Simulation summary

Within PET-OMat-S (machine-learned potential), ScZrPd6 (P4/mmm) is found to have a frequency of the lowest Γ-point optical mode (negative values denote imaginary frequencies) of 87.44 cm-1.
HfTeF2 (R3m) was studied in PBEsol (remark: doubtful), where its average electron effective mass equals 0.91 m_e.
AlSiAs (Cm) was studied in PET-OMAD-S (machine-learned potential), where its atomic volume equals 22 Å³/atom.
Within HSE06, Li4OBr2 (I4/mmm) (+0.75% [110] uniaxial strain) is found to have an a of 3.914 Å, a unit-cell edge length c of 13.77 Å, a ρ of 3.204 g cm⁻³, an average nearest-neighbour interatomic distance of 2.152 Å, a shortest Li nearest-neighbour distance of 1.873 Å and a distance from lithium to the furthest atom in its first coordination sphere of 1.957 Å.
Within rVV10, 1T-NbSe2 (P-3m1) (at 2 GPa) is found to have a frequency of the lowest Γ-point optical mode (negative values denote imaginary frequencies) of 144.3 cm-1.
Within MS-B86bl, LiLa2AuO2Te2 (P-4m2) (biaxially strained by -0.75% in the (001) plane) is found to have a strain energy per atom of 1.244 meV atom⁻¹ and an average in-plane normal stress (+ tensile, − compressive) of -0.837 GPa.
Within r2SCAN+rVV10, Pb2GeSSe5 (P3m1) (at the lattice parameters of Sn2GeSSe5) is found to have a frequency of the lowest Γ-point optical mode (negative values denote imaginary frequencies) of 15.92 cm-1.
W2TaSi2C5 (P3m1) was studied in HSE06, where its atomic volume equals 12 Å³/atom.
YNbGe (P4/nmm) was studied in OFR2 (remark: doubtful: it includes the strain energy of another functional's geometry), where its formation energy from the elements equals -0.7 eV/atom.
SnTi2O (Cmmm) was studied in PBEsol (remark: without LO-TO splitting), where its highest phonon wavenumber at q = 0 (without LO–TO splitting) equals 535 cm-1.
Within PET-MAD-S 1.6 (machine-learned potential), BaCuZnAl (R3m) is found to have a polycrystalline shear modulus in the Voigt-Reuss-Hill approximation of 23.95 GPa, a Hill Young's modulus EH of 61.65 GPa, an elastic stiffness coefficient c11 of 107.1 GPa, an elastic stiffness coefficient c12 of 35.09 GPa, an elastic stiffness coefficient c13 of 21.68 GPa and an elastic stiffness coefficient c33 of 73.72 GPa.
Al3ScO6 (R-3) was studied in r2SCAN+D3(BJ), where its average electron effective mass equals 0.49 m_e.
Within SevenNet-l3i5 (machine-learned potential), Sr2OsGa (R3m) is found to have an elastic stiffness coefficient c11 of 61.64 GPa, an elastic stiffness coefficient c12 of 60.21 GPa, an elastic stiffness coefficient c13 of 0.32 GPa, an elastic stiffness coefficient c33 of 1.43 GPa and an elastic stiffness coefficient c44 of 0.06 GPa.
Within LDA, TaIrGa5 (P4/mmm) (on the lattice of ZrIrGa5) is found to have a density of states within about 0.2 eV of the Fermi energy of 0.408 states/eV per atom.
Within N12, rock-salt CdS (+1% [110] uniaxial strain) is found to have a strain energy per atom of 0.429 meV atom⁻¹ and a σ (uniaxial, tension positive) of 0.897 GPa.
Within r2SCAN, ZrCdNAs (R-3m) (at the lattice parameters of ThCdNAs) (remark: doubtful: the gap is so narrow that the bands may be crossed or inverted) is found to have a calculated lowest direct band-gap energy E_dir of 0.637 eV.
Within CHGNet 0.3.0 (machine-learned potential), ordered Sn0.25Si0.75 (R-3m) (biaxially strained by -3% in the (0001) plane) is found to have a strain energy per atom of 9.754 meV atom⁻¹ and an average in-plane normal stress (+ tensile, − compressive) of -2.318 GPa.
Within r2SCAN-L, Ti2Os (P-3m1) is found to have a density of states within about 0.2 eV of the Fermi energy of 0.591 states/eV per atom, a spin polarisation in the vicinity of the Fermi level of 4.23 % and a highest spin moment of any atom of 1.096 μB.
Within vdW-DF3-opt2, In2B5P3As4 (R3m) (remark: doubtful: it includes the strain energy of another functional's geometry) is found to have a formation energy from the elements of 0.1 eV/atom.
Within rVV10, Pb2STe (R-3m) (at 2 GPa) is found to have a frequency of the lowest Γ-point optical mode (negative values denote imaginary frequencies) of 54.38 cm-1.
tetradymite-type Sb2SeTe2 (R-3m) was studied in vdW-DF3-opt2, where its atomic volume equals 31 Å³/atom. Experiment gives it a volume of 30.32 Å³/atom (302 K, diffraction).
In2GaAlSb4 (Amm2) was studied in PBEsol+D3(BJ) (remark: doubtful: it includes the strain energy of another functional's geometry), where its formation energy from the elements equals 0.0 eV/atom.
fluorite-type CoSi2 (Fm-3m) was studied in HISS, where its density of states within about 0.4 eV of the Fermi energy equals 0.213 states/eV per atom.
Cs2TeICl5 (I4mm) was studied in r2SCAN, where its average electron effective mass equals 0.60 m_e.